Simulation summary

| Crystal | Space group | System | Method | Remark | Result | experimental value |
|---|---|---|---|---|---|---|
| CsCl-type CaHg | Pm-3m | - | PBEsol + SOC | - | energy below which phonons contribute half of the electrical resistivity at 77 K 5.7 meV | - |
| triclinic ordered Ga0.5Al1.5O3 | P-1, #2 | for T = 600 K | DFT (r2SCAN) | - | lattice thermal conductivity 10 W/(m K); isotopically pure lattice thermal conductivity 10 W/(m K); phonon thermal conductivity for a grain size of 100 nm 7.1 W/(m K); thermal diffusivity of the lattice 2.6 mm²/s; CV 3.83 MJ/(m³ K); heat-capacity-weighted mean anharmonic linewidth relative to frequency (%) 1.9 | - |
| antiperovskite Mn3PtN | Pm-3m | - | DFT (PBEsol) | - | electrical resistivity along the a axis at room temperature 96 μΩ·cm; electrical resistivity along the c axis at room temperature 280 μΩ·cm | Mn3PtN (Pm-3m): resistivity 109 μΩ cm (film, 5 nm, 295 K, DC four-point probe) |
| Na2WO4 | Fd-3m | at 600 K | DFT (r2SCAN) | - | 3rd-order/2nd-order force ratio in percent for thermal displacements with classical statistics 22; percentage contribution of four-phonon processes to the scattering of heat-carrying phonons 20; percent of lattice heat conduction due to interband phonon tunneling 28 | - |
| B20 CoSi | P213 | electrons | HSE06 + SOC | - | Seebeck coefficient at room temperature and a carrier concentration of 1e+18 cm⁻³ -2 uV/K; Seebeck coefficient at room temperature and a carrier concentration of 1e+19 cm⁻³ -5 uV/K; Seebeck coefficient at room temperature and a carrier concentration of 1e+20 cm⁻³ -35 uV/K; Seebeck coefficient at room temperature and a carrier concentration of 1e+21 cm⁻³ -34 uV/K | - |
| orthorhombic WYN3 | Cmcm, #63 | - | DFT (r2SCAN) | - | vibrational Helmholtz free energy at 50 K 73 meV/atom; vibrational Helmholtz free energy at 100 K 71 meV/atom; vibrational Helmholtz free energy at 200 K 62 meV/atom; vibrational Helmholtz free energy at 298 K 46 meV/atom; vibrational Helmholtz free energy at 600 K -39 meV/atom; vibrational Helmholtz free energy at 1000 K -206 meV/atom | - |
| trigonal BiK3As6Se12 | P-3, #147 | - | r²SCAN and r²SCAN+rVV10 | - | highest polar longitudinal optical phonon frequency 286 1/cm | - |
| fcc Cu | - | - | DFT (r2SCAN) | - | bulk resistivity at room temperature 1.7 μΩ·cm | resistivity 1.67 μΩ cm (fcc, 293 K) |
| monoclinic ordered Ga0.25Al0.75N | Pm, #6 | holes | r²SCAN + SOC | - | peak thermoelectric power factor per relaxation time at room temperature 15 ×10¹⁰ W/(m K² s); peak thermoelectric power factor per relaxation time at 600 K 42 ×10¹⁰ W/(m K² s); peak thermoelectric power factor per relaxation time at 900 K 65 ×10¹⁰ W/(m K² s) | - |
| tetragonal MoTaFeO6 | P42nm, #102 | - | r²SCAN+U | - | rms atomic displacement of iron per Cartesian direction at 298 K 0.074 Å; rms atomic displacement of tantalum per Cartesian direction at 298 K 0.074 Å; rms atomic displacement of molybdenum per Cartesian direction at 298 K 0.068 Å; rms atomic displacement of oxygen per Cartesian direction at 298 K 0.078 Å | - |
| rhombohedral CrNaSe2 | R-3m, #166 | - | DFT (r2SCAN) | - | distance to the convex hull 0.0 meV/atom; cohesive energy 3.51 eV/atom; D_calc 4.67 g cm⁻³ | - |
| monoclinic Li2P2S6 | C2/m, #12 | holes | r²SCAN + SOC | - | Seebeck coefficient at 900 K and a carrier concentration of 1e+18 cm⁻³ 762 uV/K; Seebeck coefficient at 900 K and a carrier concentration of 1e+19 cm⁻³ 564 uV/K; Seebeck coefficient at 900 K and a carrier concentration of 1e+20 cm⁻³ 367 uV/K; Seebeck coefficient at 900 K and a carrier concentration of 1e+21 cm⁻³ 182 uV/K | - |
| tetragonal LaCaON | P4/mmm, #123 | - | DFT (r2SCAN) | - | electron Fröhlich coupling constant 1.57; polaronic binding energy of a conduction electron 99 meV; electron polaron mass 0.55 m_e; Fröhlich electron-phonon coupling parameter for holes 2.03; polaronic binding energy of a hole 129 meV; polaron effective mass mp* (holes) 0.98 m_e | - |
| CaZnF4 | I41/a | - | DFT (r2SCAN) | - | rms thermal displacement of Ca atoms parallel to c at 298 K 0.088 Å; root mean square atomic displacement (Ca, ⊥ c, 298 K) 0.101 Å; rms thermal displacement of Zn atoms parallel to c at 298 K 0.131 Å; root mean square atomic displacement (Zn, ⊥ c, 298 K) 0.099 Å; rms thermal displacement of F atoms parallel to c at 298 K 0.120 Å; root mean square atomic displacement (F, ⊥ c, 298 K) 0.136 Å | - |
| HfGa2 | I41/amd | - | r²SCAN + SOC | The undoped crystal's own electrons and holes change the coefficient by 10 μV/K or more up to 10²¹ per cm³ at 300 K, up to 10²¹ at 600 K and up to 10²¹ at 900 K, and the second set's often at heavier doping and lower temperature too. Those values hang on the overlap, and on giving electrons and holes the same relaxation time. HSE06 gives these bands no gap | undoped electrical conductivity over relaxation time at room temperature 330 ×10¹⁸ per Ω m s; undoped electrical conductivity over relaxation time at 600 K 330 ×10¹⁸ per Ω m s; undoped electrical conductivity over relaxation time at 900 K 330 ×10¹⁸ per Ω m s | - |
| monoclinic Cr3P2O8 | P21/c, #14 | - | r²SCAN+U | - | rms atomic displacement of chromium per Cartesian direction at 0 K 0.044 Å; rms atomic displacement of phosphorus per Cartesian direction at 0 K 0.039 Å; rms atomic displacement of oxygen per Cartesian direction at 0 K 0.056 Å | - |